Computed values

La2Cu2Au3 (space group C2/m) by MACE-MPA-0 (machine-learned potential) => formation energy per atom -0.55 eV atom⁻¹
CoCd2 (space group Fddd) by BEEF-vdW => net magnetic moment μ 0.37 μB/atom
LaCrCl2F4 (space group I4/mmm), AFM, alternating (110) planes by r2SCAN+rVV10 => net magnetic moment μ 0.00 μB/atom
ZrRhPdAg (space group Pmmm), with the lattice vectors of ZrRhPdCu by OFR2 => calculated band gap Eg 0.00 eV
AgCu2Cl4 (space group P-42m) by LAK (remark: doubtful: the average over energy may be far from the value at the Fermi level itself, and can even change the other way) => average DOS within approximately ±0.2 eV of the Fermi level 1.097 states/eV per atom
Ba2CaRuSe6 (space group I4/m), +2.4% equibiaxial strain in (001), other strain components zero by r²SCAN => average DOS within approximately ±0.2 eV of the Fermi level 0.519 states/eV per atom, spin polarisation in the vicinity of the Fermi level -47.05 %, maximum local spin moment 0.863 μB, strain energy 13.71 meV per atom, ⟨σ∥⟩ (tension positive) 2.248 GPa
CsK5Sb2 (space group P3m1) by SCAN+rVV10 => formation energy per atom -0.49 eV atom⁻¹
IrSi (space group Pmmn) by r²SCAN => average volume per atom 13.6 Å3/atom [observed: IrSi (Pnma): volume 13.99 Å³/atom (diffraction)]
Co2NiCu3Sn2 (space group Pm), +1% uniaxial strain along [001] by DFT-LDA => net magnetic moment μ 0.20 μB/atom
Y2ScAlN4 (space group C2/m), +1% uniaxial strain along [010] by GGA-PBEsol => average volume per atom 12.1 Å3/atom
L12 TiPd3, uniaxial strain ε = -2.4% along [111] by DFT-LDA => average DOS within approximately ±0.2 eV of the Fermi level 0.541 states/eV per atom, avg. Fermi velocity vF 2.188 10⁵ m/s, strain energy 8.803 meV per atom, σ (uniaxial, tension positive) -8.555 GPa
Sn3PtS2Se6 (space group P2/m) by optB88-vdW => CBM effective mass 0.44 m₀